Calculated properties

formula & symmetry & case & lab value & theory & calculated smallest direct gap [eV] \\
\hline
ordered Mg$_{0.5}$Zn$_{0.5}$O & P3m1, No. 156 & uniaxial strain ε = -1.5% along [0001] & Mg0.5Zn0.5O (alloy, P63mc): band gap = 4.5 eV (film) & DFT-PBEsol & 1.529 \\
θ-Al$_{2}$O$_{3}$ & - & uniaxial strain ε = -1.6% along [010] & unstrained Al2O3 (R-3c): band gap = 9.0 eV & HSE06@PBE & 7.136 \\
InS & - & sheet & - & HSE06@PBE & 2.564 \\
GeSiO4 & P21/c & +1% uniaxial strain along [010] & - & RPBE & 2.824 \\